First-principles data

sodium calcium bismuth oxide (NaCa2BiO5) (space group Immm, no. 71) / DFT-PBEsol / electron effective mass 0.54 electron masses
Pt-Ga compound Pt5Ga3 (space group Pbam, no. 55), -2% uniaxial strain along [001] / rMS-RPBEl / density of states within about 0.4 eV of the Fermi level 0.283 states/eV per atom
ordered BaZn0.5Mg0.5 (space group Imm2, no. 44), on the lattice of Ba2ZnAl / DFT-r2SCAN / mean Fermi velocity 3.588 10⁵ m/s
Au-Ni-In compound Au7Ni2In2 (space group Immm, no. 71) / DFT-r2SCAN / formation energy -0.1 eV per atom
ordered Sn0.1875Ge0.75Si0.0625 (space group R3m, no. 160), -1.6% biaxial strain in the (0001) plane / SevenNet-l3i5 (machine-learned potential) / energy relative to the unstrained cell 3.860 meV/atom / mean in-plane stress, positive in tension -1.554 GPa
ordered Si1.5Sn0.5C (space group P3m1, no. 156) / r2SCAN+SOC / volume 15 Å³ per atom
perovskite-type Mn4C, +1.2% uniaxial strain along [001] / DFT (LDA) (remark: doubtful) / magnetic moment 0.1 μB per atom
manganese tantalum boride (MnTa3B4) (space group Pmm2, no. 25) / MACE-MPA-0 (machine-learned potential) (remark: without LO-TO splitting) / highest zone-center phonon 622 cm⁻¹
Ba2Cu2NiO2Se2 (space group I4/mmm, no. 139) / SevenNet-l3i5 (machine-learned potential) / elastic constant C44 28.10 GPa / Poisson's ratio (Hill average) 0.301 / longitudinal speed of sound in a polycrystal 4.072 km/s / transverse speed of sound in a polycrystal 2.171 km/s / elastic Debye temperature 270.9 K; vs observed: Debye temperature = 221 K (polycrystal, calorimetric, T³ term of a βT³ + δT⁵ fit to the heat capacity at 2–15 K)
vanadium chromium selenide (V4CrSe4) (space group I4/m, no. 87) / PET-OMat-S (machine-learned potential) / bulk modulus 55 GPa
C32H34N2O2S2 (space group P-1, no. 2), at 4.5 GPa / SCC-DFTB+LJ (tight binding) (remark: doubtful) / electron effective mass 5.43 electron masses
HfTi2MoC2N2 (space group C2, no. 5), Imm2 order / PET-OMat-S (machine-learned potential) / volume 11 Å³ per atom
W-Fe-Zn compound WFe2Zn (space group P4/mmm, no. 123) / WC / magnetic moment 0.6 μB per atom
NbV4Co (space group F-43m) / optPBE-vdW / density of states within about 0.2 eV of the Fermi level 1.300 states/eV per atom / spin polarisation near the Fermi level 4.40 % / largest spin moment on one atom 1.271 μB
Zr3Si5C8 (space group P3m1, no. 156) / SCAN (remark: doubtful: it includes the strain energy of another functional's geometry) / formation energy -0.1 eV per atom
C13H6F4O4Te (space group P212121, no. 19) / HSE06+D3(BJ) / theoretical smallest direct gap 3.296 eV
Pb4SSe2Te (space group F222, no. 22) / PET-OMAD-S (machine-learned potential) / volume 29 Å³ per atom
tetragonal copper nitroprusside (FeCuC5N6O), +0.8% biaxial strain in the (110) plane / DFT-HSE06 / volume 20 Å³ per atom
W-Nb-Ni compound W2Nb3Ni (space group Pmmm, no. 47) / r2SCAN-L (remark: doubtful: it includes the strain energy of another functional's geometry) / formation energy 0.3 eV per atom
BaAg2Si (space group R3m) / DFT-HSE06 / theoretical band gap 0.0 eV
AlBN2 (space group P-4m2, no. 115) / DFT-PBEsol (remark: without LO-TO splitting) / highest zone-center phonon 1063 cm⁻¹
ScInSi2O7 (space group Imma) / HSE12s / theoretical smallest direct gap 5.631 eV
sodium strontium selenide (Na2SrSe2) (space group P-3m1, no. 164), +1% biaxial strain in the (11-20) plane / DFT-r2SCAN / volume 28 Å³ per atom
Ba-In compound Ba5In (space group P4/mmm, no. 123) / DFT-PBEsol / bulk modulus 10 GPa
graphite (C) (space group P63/mmc, no. 194), +1.5% shear strain between [11-20] and [0001] / optB88-vdW / energy relative to the unstrained cell 0.030 meV/atom / shear stress 0.070 GPa
Mn-Ni-Al compound MnNi5Al (space group P4/mmm, no. 123) / WC (remark: not the ground state) / density of states within about 0.4 eV of the Fermi level 1.034 states/eV per atom / largest spin moment on one atom 2.612 μB
NbW6Al (space group P4/mmm) / WC / density of states within about 0.2 eV of the Fermi level 0.750 states/eV per atom
Ge2Sn4Se5Te (space group P3m1) / LAK / theoretical band gap 0.5 eV
AgAlGeO4 (space group I-4, no. 82) / HLE17 (remark: doubtful) / hole mass (harmonic mean over directions) 4.368 m_e
Zr6Al2PN (space group C2/m, no. 12) / DFT-r2SCAN / formation energy -1.0 eV per atom
manganese tin chloride (MnSnCl6) (space group P312, no. 149) / DFT-r2SCAN (remark: not the ground state; doubtful) / hole mass (harmonic mean over directions) 1.036 m_e
U2O2Te (space group I4/mmm, no. 139) / DFT-HSE06 / largest spin moment on one atom 2.112 μB